First-principles data

## rutile SnO₂ [P4₂/mnm], -1.5% (001) biaxial strain
GGA-PBEsol results
orientationally averaged effective hole mass (harmonic average): 1.367 m0
G_H: 88.89 GPa
E_VRH: 234.0 GPa
elastic constant C11: 250.3 GPa
elastic constant C12: 190.5 GPa
expt.: unstrained SnO2 (P42/mnm): shear modulus 101.8 GPa (single crystal, average of measured elastic constants), Young's modulus 262 GPa (single crystal, Voigt-Reuss-Hill average of ultrasonic elastic constants); unstrained SnO2 (cassiterite (rutile structure), P42/mnm): C11 261.7 GPa (298 K), C12 177.2 GPa (298 K)

## ScAl₂N₃ [I4̄m2]
r²SCAN results
remark: without LO-TO splitting
highest Γ-point phonon frequency: 764 cm^-1

## fluorite-type NiSi₂, [001] axis strained uniaxially by -2.25%
vdW-DF results
V/N: 14.2 A^3/atom
expt.: unstrained NiSi2 (Fm-3m): volume 13.17 Å³/atom (diffraction)

## CuRh₃ [Pm3̄m]
GGA-PBEsol results
G_H: 108.6 GPa
E_VRH: 285.4 GPa
maximum zone-centre phonon frequency ω_max of the modelled cell: 235.6 cm^-1
enthalpy of mixing ΔH_mix with respect to pure Fm3̄m rhodium and Fm3̄m copper: 116.6 meV per atom
Voigt-Reuss-Hill Poisson ratio ν_VRH: 0.314
v_L (polycrystal): 5.826 km s⁻¹

## Ti₂NbCN₂ [I4mm]
DFT-LDA results
density of states within about 0.2 eV of the Fermi energy: 0.314 states/eV per atom

## TaNb3C4 [Pm-3m]
PW91 results
remark: doubtful: it includes the strain energy of another functional's geometry
TaC–NbC mixing energy (Fm3̄m endmembers as reference): -2.369 meV per atom

## hcp Ag [P63/mmc], +2% uniaxial strain along [1-100]
PBE+rVV10L results
density of states within about 0.2 eV of the Fermi energy: 0.287 states/eV per atom
avg. Fermi velocity v_F: 12.97 10⁵ m/s
directionally averaged bare plasma frequency: 9.041 eV
(ρλ)_avg over directions: 8.333 10⁻¹⁶ Ω m²
expt.: unstrained Ag (Fm-3m): plasma energy 8.88 eV (Drude fit to reflectance)

## Cu3Au-type VIr₃
GGA-PBE results
density of states within about 0.4 eV of the Fermi energy: 0.690 states/eV per atom

## defect chalcopyrite CdGa₂S₄
DFT-LDA results
effective mass of electrons: 0.21 m0
expt.: electron mass 0.19 m_e (single crystal, in the basal plane, 10 K, analysis of measured exciton spectra)

## nickeline (NiAs) [P6₃/mmc], [0001] axis strained uniaxially by -1.5%
GGA-PBEsol results
V/N: 13.8 A^3/atom
expt.: unstrained NiAs (P63/mmc): volume 14.07 Å³/atom (diffraction)

## GaAlBAs₃ [P3m1], +1% (112̄0) biaxial strain
GGA-PBEsol results
calculated bandgap: 0.15 eV

## hexagonal CdTe [P6₃mc]
GGA-PBEsol results
lowest q = 0 optical phonon frequency ν_opt (minus sign if imaginary): 27.47 cm^-1
mean κ_lat (T = 300 K): 5.212 W/mK
300 K lattice thermal conductivity (LTC) transverse to the c axis: 5.044 W/mK
direction-averaged lattice contribution to the thermal conductivity at room temperature with every element isotopically pure: 5.295 W/mK
expt.: CdTe (cubic, F-43m): thermal conductivity 6.3 W/(m K) (300 K); CdTe (zincblende, F-43m): thermal conductivity 0.0628 W/(cm K) (approximate)

## SrCd [Pm3̄m], +3.38% shear, axes [001] and [110]
GGA-PBEsol results
ρ(300 K): 20.2 uOhm cm

## RhNiAg₂ [P4/mmm]
r²SCAN results
total magnetic moment per atom: 0.35 μB per atom

## W3Mo [Pm-3m]
GGA-PBEsol results
enthalpy of formation: 0.48 eV atom⁻¹

## WMoGe [R3m]
r²SCAN results
ρ(300 K): 64.0 uOhm cm